Computed values

Experimentally, HgIn2Se4 (I-4) has a volume of 28.00 Å³/atom (diffraction). When defect chalcopyrite mercury indium selenide is calculated with r2SCAN+rVV10, the volume is 28.6 Å³ per atom. When hexagonal LaPdHg (space group P6̄2m, #189) is calculated with PBEsol with spin–orbit coupling, the root mean square electron velocity on the Fermi surface is 0.36 ×10⁶ m/s, the electron–phonon coupling-weighted log-average phonon energy ħω_log is 9.1 meV, the coupling-weighted RMS phonon energy is 11 meV, the λ⟨(ħω)²⟩ is 51 meV², the phonon energy at which the cumulative electron-phonon coupling λ(ω) reaches half its total is 9.9 meV and the phonon cutoff energy is 19 meV.